First-principles data

rhombohedral KPrS2 in R-3m, #166
functional: hybrid DFT (HSE06)
remark: 4f levels left out
computed smallest direct gap: 3.61 eV

pyrite-type SnO2
functional: hybrid DFT (HSE06)
computed smallest direct gap: 2.79 eV
computed fundamental gap including spin–orbit effects: 2.68 eV
mass density: 7.61 g/cm³
energy relative to competing phases: 115 meV/atom
measured: SnO2 (P42/mnm): band gap 3.5 eV (n-type electrode), band gap 3.59 eV; SnO2 (tetragonal, P42/mnm): density 6950 kg/m³ (293 K)

cubic BaS2O6 in Pa-3, #205
functional: hybrid DFT (HSE06)
computed smallest direct gap: 7.76 eV
mass density: 3.50 g/cm³
energy relative to competing phases: 94 meV/atom

triclinic PbBi6O12 in P-1, #2
functional: hybrid DFT (HSE06)
computed smallest direct gap: 1.95 eV
computed fundamental gap including spin–orbit effects: 1.82 eV

Sc2Si4O11 in C2
functional: hybrid DFT (HSE06)
computed smallest direct gap: 6.68 eV

marcasite LiO2 in Pnnm, #58
functional: hybrid DFT (HSE06)
computed smallest direct gap: 2.38 eV

orthorhombic AgMg2GaSe4 in Pmn2_1, #31
functional: HSE06+D3
computed smallest direct gap: 2.70 eV
mass density: 4.56 g/cm³
energy relative to competing phases: 50 meV/atom

tetragonal BeH2 in P4_2/mnm, #136
functional: hybrid DFT (HSE06)
computed smallest direct gap: 5.71 eV

CsLiBe2I3BrCl2 in P1
functional: r²SCAN+rVV10
computed smallest direct gap: 4.88 eV

tetragonal ZnSb2 in P4_12_12, #92
functional: hybrid DFT (HSE06)
computed smallest direct gap: 1.36 eV
mass density: 5.43 g/cm³
energy relative to competing phases: 7 meV/atom

rhombohedral Ag3Mg2In3S8 in R-3m, #166
functional: DFT (r2SCAN)
computed smallest direct gap: 0.27 eV

monoclinic Pb4S7 in C2, #5
functional: hybrid DFT (HSE06)
computed smallest direct gap: 1.65 eV

LaTaO4 in Cmc21
functional: hybrid DFT (HSE06)
computed smallest direct gap: 5.03 eV

KCaCrO4F in P21/c
functional: hybrid DFT (HSE06)
computed smallest direct gap: 4.61 eV

orthorhombic Ba2SiO4 in Pnma, #62
functional: r²SCAN0
computed smallest direct gap: 7.55 eV
computed fundamental gap including spin–orbit effects: 7.55 eV
mass density: 5.51 g/cm³
energy relative to competing phases: -78 meV/atom
measured: density 5.48 g/cm³ (Eu2+-activated phosphor)

monoclinic Ga2Al4S9 in Cc, #9
functional: DFT (r2SCAN)
computed smallest direct gap: 2.77 eV

monoclinic SbBrF2 in P2_1/c, #14
functional: hybrid DFT (HSE06)
computed smallest direct gap: 4.93 eV
computed fundamental gap including spin–orbit effects: 4.70 eV

2H-LiNbS2
functional: hybrid DFT (HSE06)
computed smallest direct gap: 1.95 eV

trigonal HfAl4C4 in P-3m1, #164
functional: hybrid DFT (HSE06)
computed smallest direct gap: 1.35 eV

rhombohedral Na2Ca3Br6Cl2 in R-3m, #166
functional: hybrid DFT (HSE06)
computed smallest direct gap: 6.03 eV
computed fundamental gap including spin–orbit effects: 5.79 eV

trigonal Pb3HfSn2O9 in P-3, #147
functional: hybrid DFT (HSE06)
computed smallest direct gap: 4.06 eV

monoclinic CaFeO3 in P2_1/c, #14
functional: hybrid DFT (HSE06)
computed smallest direct gap: 1.50 eV
mass density: 4.51 g/cm³
energy relative to competing phases: 73 meV/atom

monoclinic CsAlSi7P2 in P2_1/m, #11
functional: hybrid DFT (HSE06)
computed smallest direct gap: 0.83 eV
mass density: 2.86 g/cm³
energy relative to competing phases: 66 meV/atom

MgCdSb4 in P21
functional: hybrid DFT (HSE06)
computed smallest direct gap: 1.50 eV

trigonal LuCuTe2 in P3m1, #156
functional: hybrid DFT (HSE06)
computed smallest direct gap: 2.17 eV

monoclinic LiAlGeSi6As2 in P2_1/m, #11
functional: hybrid DFT (HSE06)
computed smallest direct gap: 0.94 eV

Pb3Zn3W2O12 in Ia-3d
functional: r²SCAN+U
computed smallest direct gap: 2.43 eV

LaGeSbO6 in P312
functional: hybrid DFT (HSE06)
computed smallest direct gap: 5.72 eV

orthorhombic ordered Cs0.5Rb0.5GaO2 in Pbca, #61
functional: hybrid DFT (HSE06)
computed smallest direct gap: 4.97 eV

BaNb2Si4O14 in Cmm2
functional: hybrid DFT (HSE06)
computed smallest direct gap: 5.23 eV

monoclinic Hf4WO11 in C2, #5
functional: hybrid DFT (HSE06)
computed smallest direct gap: 4.88 eV
mass density: 7.46 g/cm³
energy relative to competing phases: 58 meV/atom

Ca4Pb3Ti3Ta5O24F3 in P1
functional: hybrid DFT (HSE06)
computed smallest direct gap: 3.77 eV
computed fundamental gap including spin–orbit effects: 3.46 eV